Computed values

| formula | symmetry | theory | average volume per atom [Å³/atom] | measured |
|---|---|---|---|---|
| Cs2IrFCl5 | I4mm | DFT (PBEsol) | 28.3 | - |
| CdInGaSiAs4 | I-4 | PET-OMat-S (machine-learned potential) | 25.7 | - |
| SmAgPb | Cmc2_1 | DFT (PBEsol) | 25.4 | - |
| Ta2RhCo | Pmmm | GAM | 15.1 | - |
| Ta2Ru5Rh | Amm2 | HSEsol | 14.0 | - |
| beta-BaZrF6 | - | MACE-MPA-0+D3(BJ) (machine-learned potential) | 15.5 | volume = 15.02 Å³/atom (293 K, diffraction) |
| HfZr3SiC2 | Cmcm | PET-MAD-S 1.6 (machine-learned potential) | 15.9 | - |
| RuB | Immm | DFT (r2SCAN) | 10.3 | - |
| Ti6Al2O | P-3m1 | DFT (r2SCAN) | 15.0 | - |
| WPd7Pt | Imm2 | PET-OMAD-S (machine-learned potential) | 14.6 | - |
| NdN | Fm-3m | DFT (r2SCAN) | 16.7 | volume = 17.08 Å³/atom (diffraction) |
| W2Pt6Cu3Ag | I4mm | DFT (r2SCAN) | 14.6 | - |
| RhNiCu2 | C2/m | DFT (r2SCAN) | 11.9 | - |
| Mg4RhAg3 | P4/mmm | hybrid DFT (HSE06) | 17.4 | - |
| TaNb3Au2 | Imma | DFT (PBEsol) | 17.3 | - |
| SrHfIr2Al | I-4m2 | SevenNet-0 (machine-learned potential) | 21.1 | - |
| NaLiB2C2 | Pmm2 | GAM | 8.8 | - |
| HgZn3S3Te | P3m1 | hybrid DFT (HSE06) | 23.6 | - |
| GdCoPb3 | Fmm2 | PET-OMat-S (machine-learned potential) | 26.4 | - |
| ScCr5 | C2/m | r2SCAN+rVV10 | 12.6 | - |
| Y2Pt2In3 | C2/m | DFT (PBEsol) | 21.6 | - |
| Fe3As | P6_3/mmc | MACE-MPA-0 (machine-learned potential) | 11.7 | - |
| Ag2H2F5 | Immm | DFT (r2SCAN) | 13.3 | - |
| TaSn2 | I4/mcm | r2SCAN+rVV10 | 22.0 | TaSn2 (Fddd): volume = 22.04 Å³/atom (diffraction) |
| Y2PdAu3Zn10 | Cm | PET-MAD-S 1.6 (machine-learned potential) | 17.5 | - |
| RbNaCuP | P2_1/m | DFT (r2SCAN) | 26.0 | - |
| Cd2Sn2As3Sb | P1 | DFT (r2SCAN) | 30.0 | - |
| Ti10B5CSi4 | Pm | DFT (r2SCAN) | 13.3 | - |
| CuMoO4 | Cmcm | DFT (r2SCAN) | 12.8 | CuMoO4 (P-1): volume = 12.68 Å³/atom (diffraction) |
| RbSmC2O6 | C2/c | PET-OMat-S (machine-learned potential) | 14.7 | - |
| NbCrSi | P-62m | SevenNet-l3i5 (machine-learned potential) | 14.2 | - |
| Cd4HgSeTe4 | Imm2 | DFT (r2SCAN) | 34.0 | - |